Formula	Space group	System	Functional	Remark	Result	measured
spinel CdFe2O4	Fd-3m	on the r2SCAN+U structure	G₀W₀@HSE06 with spin-orbit coupling	-	calculated band gap 4.21 eV	band gap 2.3 eV (n-type)
half-Heusler MnPtSn	F4̄3m, no. 216	-	HSE06	-	magnetic moment 1.47 μB per atom	net moment 1.14 μB/atom
RuGa2	Fddd	-	OFR2	-	formation energy -0.40 eV per atom	formation enthalpy -123 kJ/mol (powder, high-temperature direct synthesis calorimetry)
tetraberyllium boride (Be₄B)	P4/nmm, no. 129	-	r2SCAN	-	elastic constant C33 322 GPa; elastic constant C44 181 GPa; elastic constant C66 115 GPa	-
Heusler Rh2MnSn	Fm-3m	-	r2SCAN+rVV10	-	volume 15.1 Å³ per atom	volume 15.20 Å³/atom (diffraction)
osmium sesquisilicide (Os₂Si₃)	Pbcn, no. 60	-	HSE06, corrected for spin-orbit coupling	-	calculated band gap 1.40 eV	band gap 2.3 eV (Ru2Si3 type, orthorhombic, 300 K, direct)
lutetium nickel borocarbide (LuNi₂B₂C)	I4/mmm, no. 139	-	r2SCAN+rVV10	-	bulk modulus 208 GPa	-
CuHgO₆Se₂	P2₁/c, no. 14	-	revTPSS	in its own antiferromagnetic order	magnetic moment 0.00 μB per atom	-
thallium selenoiodide (Tl₆SeI₄)	P4/mnc, no. 128	-	AM05	-	formation energy -0.53 eV per atom	formation enthalpy -609.7 kJ/mol (298 K, EMF)
cubic Laves phase LaRu₂	-	-	AM05	-	spin moment of La 0.00 μB; spin moment of Ru 0.00 μB	-
Ba2YTaO6	Fm-3m	-	revPBE	-	electronic permittivity 4.56	-
GaF3	R-3c	on the r2SCAN structure	DD-r2SCANH with spin-orbit coupling	-	calculated band gap 11.51 eV	band gap 9.6 eV (rhombohedral)
monoclinic lanthanum dititanate	-	-	r2SCAN	-	static dielectric constant 61.5	static permittivity 50 (ceramic)
cubic perovskite barium zirconate	-	-	r2SCAN+D3	-	lattice constant a 4.194 Å	a = 4.194 Å (perovskite)
spinel cadmium chromium sulfide	-	-	PBEsol+U	on the crystal relaxed again in that, with a U of 2.8 eV on Cr	electronic permittivity 9.35	electronic permittivity 7 (normal cubic spinel, single crystal, 300 K, far-infrared reflectivity fit)
Ni2TiIn	Fm-3m	-	PBEsol	-	formation energy -0.38 eV per atom	formation enthalpy -114 kJ/mol (by high-temperature direct reaction calorimetry)
barium manganese fluoride (BaMnF₄)	Cmc2₁, no. 36	-	r2SCAN+D3	-	bulk modulus 58 GPa	-
RuO2	P42/mnm	-	r2SCAN+D4	-	spin moment of Ru 0.74 μB	-
wurtzite cadmium selenide	P6₃mc, no. 186	after r2SCAN+rVV10 structural relaxation	r2SCAN	-	electronic permittivity 6.36	electronic permittivity 6.1
NaBO2	R-3c	-	revTPSS	-	formation energy -2.25 eV per atom	formation enthalpy -977 kJ/mol (298 K)
thiospinel CuRh₂S₄	-	-	PBE+D3	-	longitudinal speed of sound 5.42 km/s; transverse speed of sound 2.43 km/s; Debye temperature 320 K	-
fluorite calcium fluoride	-	-	vdW-DF2	-	isotropic shear modulus 39.0 GPa; isotropic Young's modulus 101 GPa; isotropic Poisson's ratio 0.292; elastic constant C11 156 GPa; elastic constant C12 43.0 GPa; elastic constant C13 43.0 GPa	shear modulus 40.9 GPa (polycrystal), Young's modulus 108 GPa (polycrystal), Poisson's ratio 0.29 (fluorite), C11 164.2 GPa (298 K, adiabatic), C12 43.98 GPa (single crystal, 298 K)
cerium dialuminide (CeAl₂)	Fd3̄m, no. 227	-	vdW-DF2	-	spin moment of Ce 0.93 μB	ordered moment 0.89 μB (for Ce, maximum value in modulated-moment structure)
CsCeCdSe3	Cmcm	-	optB86b-vdW	-	magnetic moment 0.17 μB per atom	-